In the lab, Ba2CaB6O12 (R-3) shows a volume of 12.48 Å³/atom (diffraction). r2SCAN predicts that Ba2CaB6O12 (R-3) has a volume of 12.5 Å³/atom.
When LaP (Fm-3m) is measured, the bulk modulus is 67 GPa. r2SCAN predicts that rocksalt LaP has a bulk modulus of 76 GPa.
r2SCAN, calibrated predicts that tetragonal Al₂Ir₂Eu (P4/nmm, tetragonal) (element: Eu) has an isomer shift of ¹⁵¹Eu of -6.00 mm/s.
r2SCAN predicts that monoclinic FeMn₂V₈ (C2/m, monoclinic) has a density of 6.81 g/cm³, an energy above competing phases of 81 meV/atom, a cohesive energy of 4.44 eV/atom and a states at Fermi level of 0.80 per eV per atom.
r2SCAN predicts that BaTiN2 (P4/nmm) has an energy of formation of -1.52 eV/atom.
HSE06 predicts that AlAsO3 (Pnma) has a net moment of 0.00 μB/atom.
r2SCAN predicts that hexagonal Ga₃Ti₅Mg (P6₃/mcm, hexagonal) has a bulk modulus of 115 GPa.
the RPA on formation and cohesion (on r2SCAN's orbitals) predicts that MgZnS2 (Pna21) has a formation energy by the RPA of -1.36 eV per atom and a cohesive energy by the RPA of 3.35 eV per atom.